Simulation summary

| Crystal | Symmetry | System | lab value | Functional | Result |
|---|---|---|---|---|---|
| B1 RbH | - | - | - | rSCAN | electron effective mass 0.48 m₀ |
| TaW2 intermetallic | I4/mmm, no. 139 | - | - | DFT (PBEsol) | crystal density 18.68 g/cc; nearest-neighbor distance averaged over all atoms 2.745 Å; lattice parameter a 3.186 Å; length of lattice vector c 9.607 Å; W-site bond length averaged over the 12 nearest neighbours 2.897 Å |
| w-AlN | - | +1% uniaxial strain parallel to [11-20] | unstrained AlN (P63mc): volume 10.43 Å³/atom (diffraction) | PET-OMAD-S (machine-learned potential) | V/N 11 Å^3/atom |
| ordered GaP0.5Sb0.5 | I-42d, no. 122 | - | - | DFT (PBEsol) | V/N 24 Å^3/atom |